Computed values

GFN1-xTB (tight binding) gives trigonal MoSSe (space group P-3m1) (+4.5% uniaxial strain along [0001]) (remark: doubtful: it relaxed to a cell whose proportions differ from the given one's by over 8%) a cell volume per atom of 19.9 Å³ per atom.
rVV10 predicts that tetragonal Mn3Co3Pt2 (space group P4mm) (+1% biaxial strain in the (001) plane) (remark: not the ground state) has a magnetic moment of 2.00 μ_B/atom.
PET-OMat-S (machine-learned potential) gives monoclinic Ca2ZnGe3H2 (space group Pm) a cell volume per atom of 17.8 Å³ per atom.
PBE+D3(BJ) predicts that monoclinic WSeTe (space group Pm) has a shortest Te nearest-neighbour distance of 2.702 angstrom and a distance from Te to its farthest first-shell neighbor of 2.819 angstrom.
PBEsol predicts that orthorhombic InAlO3 (space group Imma) (on the lattice of LaAlO3) has an average nearest-neighbour interatomic distance of 2.005 angstrom and a mean distance d_avg of the 12 nearest atoms from the In site of 2.702 angstrom.
PET-OMat-S (machine-learned potential) predicts that cubic LiAgAuSn (space group F-43m) (remark: without LO-TO splitting) has a highest phonon wavenumber at q = 0 (without LO–TO splitting) of 270 cm^-1.
PET-OMat-S (machine-learned potential) gives rhombohedral Hf5Al2C3 (space group R-3m) a ΔH_f of -0.80 eV per atom.
PBE gives monoclinic Cu4SnSiO8 (space group P2/m) (-1.5% biaxial strain in the (001) plane) an E_strain of 3.813 meV per atom and an avg. in-plane stress (+ = tension) of -3.675 GPa.
optB88-vdW predicts that B1 ZnS (remark: doubtful: it includes the strain energy of another functional's geometry) has a relative energy E_rel vs. the P63mc (form 1) polymorph of 224.7 meV per atom.
LDA gives orthorhombic Sn5CdO6 (space group Pmm2) (+1% biaxial strain in the (001) plane, other dimensions held) (remark: doubtful) an electronic DOS in a window of about ±0.4 eV centered on the Fermi energy of 0.123 states/eV per atom.
SevenNet-0 (machine-learned potential) predicts that monoclinic RuTaO4 (space group P2_1/c) has a K_0 of 243 GPa.
PBE gives trigonal ordered AlP0.5As0.5 (space group P3m1) a crystallographic density D_x of 2.996 g/cm3, an average nearest-neighbour interatomic distance of 2.412 angstrom, a unit-cell parameter a of 3.964 angstrom, a length of lattice vector c of 6.512 angstrom and a mean distance d_avg of the 4 nearest atoms from the Al site of 2.433 angstrom.
PBE gives rhombohedral AgLiTaNbO6 (space group R3) a unit-cell parameter a of 5.430 angstrom, a length of lattice vector c of 14.06 angstrom, a crystallographic density D_x of 6.724 g/cm3, an average nearest-neighbour interatomic distance of 1.980 angstrom, a shortest Li nearest-neighbour distance of 2.159 angstrom and a distance from Li to its farthest first-shell neighbor of 2.323 angstrom.
GW (G₀W₀@LDA) gives trigonal Al3As2Sb (space group P3m1) a computed band gap E_g of 1.18 eV.
PBE gives Cs2AgInCl6 double perovskite (space group Fm-3m) (+1.5% biaxial strain in the (001) plane) a cell volume per atom of 30.9 Å³ per atom. Experimentally, unstrained Cs2AgInCl6 (Fm-3m) has a volume of 28.68 Å³/atom (213 K, diffraction).
vdW-DF-C09 predicts that rhombohedral CrCl3 (space group R-3) (-2.25% uniaxial strain along [11-20]) has a magnetic moment of 0.75 μ_B/atom. Experiment gives unstrained CrCl3 (rhombohedral low-temperature phase, R-3) a saturation moment per atom of 0.75 μB (in a saturating field, 2 K, magnetization).